Computed values

We ran PET-OMat-S (machine-learned potential) on the neutral sulfur self-interstitial in Y<sub>2</sub>CS [R-3m] (28-atom cell, from the pure elements) and found that its defect formation energy is 1.43 eV.
We ran DFT-PBEsol on a bromine substitutional on sulfur (site 1 of 2) in Cd<sub>2</sub>SSe [P-1] (1 in 9) (remark: doubtful) and found that its ΔE<sub>sub</sub> is -0.67 eV.
When neutral gallium on the scandium site in ScNi<sub>4</sub>Ga [Cmmm] (36-atom cell) is calculated with DFT-PBEsol, the density of states N(E) averaged over approximately E<sub>F</sub> ± 0.4 eV is 0.712 states/eV per atom.
We ran DFT (LDA) on cubic CoSe2 [Pa-3] and found that its density of states N(E) averaged over approximately E<sub>F</sub> ± 0.4 eV is 0.733 states/eV per atom.
We ran r2SCAN+SOC on a neutral missing silicon atom in Tl<sub>2</sub>HgSiSe<sub>4</sub> [I-42m] (32-atom cell) and found that its calculated largest spacing between adjacent energy levels near the Fermi level is 0.816 eV and its calculated HOMO-LUMO gap is 0.816 eV.
We ran DFT-PBEsol on a selenium substitutional on carbon in Mg<sub>2</sub>C [Fm-3m] (1 in 16) and found that its ΔE<sub>sub</sub> is -0.57 eV.
We ran HISS on Ge<sub>5</sub>Si<sub>3</sub> [Pm] and found that its calculated largest spacing between adjacent energy levels near the Fermi level is 1.073 eV and its calculated HOMO-LUMO gap is 1.073 eV.
We ran r2SCAN+SOC on a germanium substitutional on carbon (site 2 of 2) in Hf<sub>4</sub>Ti<sub>2</sub>Al<sub>3</sub>C<sub>3</sub> [C2/c] (1 in 6) and found that its density of states N(E) averaged over approximately E<sub>F</sub> ± 0.4 eV is 0.396 states/eV per atom.
We ran RPA@r2SCAN on Ca2PdPtO6 [P312] and found that its ΔH<sub>mix</sub> relative to CaPdO<sub>3</sub> (P6322) and CaPtO<sub>3</sub> (P6322) is -1.236 meV/atom.
We ran DFT (r2SCAN) on a gallium substitutional on boron in RuB<sub>2</sub> [Pmmn] (25% Ga) and found that its density of states N(E) averaged over approximately E<sub>F</sub> ± 0.4 eV is 0.277 states/eV per atom.
We ran HSEsol on BaGa [P6<sub>3</sub>/mmc] and found that its calculated band gap E<sub>g</sub> is 0.00 eV.
When InGa7As2Sb6 [P1] is calculated with hybrid DFT (HSE06), the calculated largest spacing between adjacent energy levels near the Fermi level is 0.626 eV and the calculated HOMO-LUMO gap is 0.626 eV.
We ran DFT-PBEsol on MnGaAl2 [I4/mmm] and found that its frequency of the lowest Γ-point optical mode (negative values denote imaginary frequencies) is 173.9 cm-1.
When a selenium substitutional on tin in 4H-SnS<sub>2</sub> (25% Se) is calculated with DFT (LDA), the calculated largest spacing between adjacent energy levels near the Fermi level is 0.577 eV and the calculated HOMO-LUMO gap is 0.577 eV. Experimentally, undoped SnS2 (4-layer polytype, P63mc) has a band gap of 2.22 eV (optical absorption).
When the neutral fluorine self-interstitial in FrPbCO<sub>3</sub>F [P-6m2] (28-atom cell, from the pure elements) is calculated with DFT-PBEsol, the defect formation energy is -0.54 eV.
We ran optB88-vdW on a neutral missing sulfur atom (site 7 of 8) in NbWS<sub>4</sub> [R3m] (36-atom cell, from the pure elements) (remark: doubtful: it includes the strain energy of another functional's geometry) and found that its defect formation energy is 3.81 eV.
When a neutral Cu vacancy (site 2 of 2) in Ba2Cu3O5 [Cmmm] (50-atom cell) is calculated with DFT (r2SCAN), the average outward displacement of the defect's nearest neighbors is 0.211 Å and the max. displacement of host atoms is 0.261 Å.
We ran hybrid DFT (HSE06) on a neutral H interstitial in Tl2PtCl5Br [I4mm] (36-atom cell) and found that its calculated largest spacing between adjacent energy levels near the Fermi level is 1.790 eV, its calculated HOMO-LUMO gap is 1.790 eV, its cell spin magnetic moment is 1 Bohr magnetons and its maximum spin magnetic moment on a single atom is 0.480 Bohr magnetons.
We ran MACE-MPA-0 (machine-learned potential) on AgCuNiSn [P2<sub>1</sub>/m] and found that its VRH shear modulus G is 26.90 GPa, its E<sub>Hill</sub> is 74.05 GPa, its ν (Hill average) is 0.377, its longitudinal sound velocity v<sub>l</sub> (polycrystalline) is 3.814 km s⁻¹, its polycrystalline transverse sound velocity is 1.697 km s⁻¹ and its θ<sub>D</sub> from elastic constants is 228.6 K.
When an iron substitutional on nickel in NiBi [Cmcm] (1 in 12) is calculated with BEEF-vdW, the density of states N(E) averaged over approximately E<sub>F</sub> ± 0.4 eV is 0.700 states/eV per atom, the spin polarization P close to the Fermi level is -12.90 %, the cell spin magnetic moment is 2.758 Bohr magnetons and the maximum spin magnetic moment on a single atom is 2.502 Bohr magnetons.
When a sheet of ZrSSe [Pmn21] (2 layers) is calculated with r2SCAN+D3(BJ), the directionally averaged hole effective mass (harmonic mean) is 0.236 m0.
When a neutral missing strontium atom in SrHfP<sub>2</sub> [R3m] (28-atom cell, from the pure elements) is calculated with r2SCAN+rVV10+SOC (remark: doubtful: it includes the strain energy of another functional's geometry), the defect formation energy is 3.96 eV.
When C40 VGe2 [P6422] is calculated with v2-sregTM, the density of states N(E) averaged over approximately E<sub>F</sub> ± 0.4 eV is 0.515 states/eV per atom.
We ran rMS-RPBEl on a copper substitutional on palladium in CaPdAl<sub>6</sub> [P4/mmm] (1 in 4) (remark: doubtful: it includes the strain energy of another functional's geometry) and found that its ΔE<sub>sub</sub> is 1.66 eV.
We ran DFT-PBEsol on an arsenic substitutional on selenium in CuGePSe [R3m] (1 in 13) and found that its ΔE<sub>sub</sub> is 0.88 eV.
We ran HSE12s on a neutral missing antimony atom (site 2 of 3) in La<sub>2</sub>Pd<sub>3</sub>AuSb<sub>4</sub> [P-4m2] (30-atom cell) and found that its density of states N(E) averaged over approximately E<sub>F</sub> ± 0.4 eV is 0.312 states/eV per atom.
We ran DFT (r2SCAN) on the (100) facet of TiCu<sub>4</sub> [Pnma] (8.9 Å film) and found that its work function is 4.32 eV.
When BaIn<sub>2</sub>Ir<sub>4</sub>Sn<sub>4</sub> [I-42m] is calculated with MACE-MPA-0 (machine-learned potential), the frequency of the lowest Γ-point optical mode (negative values denote imaginary frequencies) is 52.63 cm-1.
We ran r2SCAN+D3(BJ)-ATM on a tellurium substitutional on iodine (site 1 of 3) in CsRb<sub>4</sub>I<sub>5</sub> [Immm] (1 in 15) and found that its calculated largest spacing between adjacent energy levels near the Fermi level is 2.914 eV and its calculated HOMO-LUMO gap is 0.677 eV.
We ran optB88-vdW on the (010) facet of La<sub>3</sub>PtCu [C2/m] (8.1 Å film) (remark: doubtful: it includes the strain energy of another functional's geometry) and found that its specific surface energy is 1.09 J m-2.
When Mo<sub>2</sub>N<sub>3</sub> [Cm] is calculated with PBEsol+DMFT, the long-time d-shell moment in the paramagnet (maximum over sites) is 0.000 Bohr magnetons, the largest instantaneous d-shell magnetic moment is 1.668 Bohr magnetons and the quasi-particle mass in units of the bare band mass is 1.022.
We ran MACE-MPA-0+D3(BJ) (machine-learned potential) on a silicon substitutional on selenium in Cu<sub>2</sub>ZnSnSe<sub>4</sub> [I-42m] (1 in 16) and found that its ΔE<sub>sub</sub> is 1.77 eV.